{"formula": "alpha-quartz SiO2", "xc": "r2SCAN meta-GGA", "average volume per atom [Å³/atom]": 12.6, "expt.": "volume = 12.58 Å³/atom (298 K, diffraction)"}
{"formula": "HgTi2N", "sg": "P63/mmc", "xc": "r2SCAN meta-GGA", "average volume per atom [Å³/atom]": 14.2}
{"formula": "Na3Te", "sg": "Pm-3m", "xc": "DFT (PBE)", "average volume per atom [Å³/atom]": 28.8}
{"formula": "AlFeAc2O6", "sg": "P4/mmm", "xc": "r²SCAN+U", "average volume per atom [Å³/atom]": 12.1}
{"formula": "Sn2SrCl6", "sg": "P31m", "xc": "optB86b-vdW", "average volume per atom [Å³/atom]": 25.4}
{"formula": "LiSbO3", "sg": "R3c", "xc": "HSE06 hybrid DFT", "average volume per atom [Å³/atom]": 10.2, "expt.": "LiSbO3 (Pnna): volume = 10.78 Å³/atom (diffraction)"}
{"formula": "TlCdPtSr5", "sg": "Ima2", "xc": "r2SCAN meta-GGA", "average volume per atom [Å³/atom]": 35.7}
{"formula": "Co2Pd2Cu", "sg": "P41212", "xc": "r2SCAN meta-GGA", "average volume per atom [Å³/atom]": 12.8}
{"formula": "PbSe", "sg": "I4/mcm", "xc": "DFT (PBE)", "average volume per atom [Å³/atom]": 28.0, "expt.": "PbSe (Fm-3m): volume = 28.67 Å³/atom (298 K, diffraction)"}
{"formula": "Al2ZnNi5", "sg": "Pmm2", "xc": "r2SCAN meta-GGA", "average volume per atom [Å³/atom]": 11.3}
{"formula": "Ge2HF7", "sg": "R3m", "xc": "rev-vdW-DF2", "average volume per atom [Å³/atom]": 16.4}
{"formula": "Th3P2", "sg": "I41/amd", "xc": "r2SCAN meta-GGA", "average volume per atom [Å³/atom]": 28.6}
{"formula": "Tl3AsSe3", "sg": "R3m", "xc": "r2SCAN meta-GGA", "average volume per atom [Å³/atom]": 30.1, "expt.": "volume = 28.50 Å³/atom (diffraction)"}
{"formula": "Mo2BaO4", "sg": "C2/m", "xc": "r²SCAN+U", "average volume per atom [Å³/atom]": 15.6}
{"formula": "AuSr2H3", "sg": "P-3m1", "xc": "r2SCAN meta-GGA", "average volume per atom [Å³/atom]": 18.1}
{"formula": "Cs2S", "sg": "Pnma", "xc": "r²SCAN+rVV10", "average volume per atom [Å³/atom]": 39.0, "expt.": "volume = 39.93 Å³/atom (diffraction)"}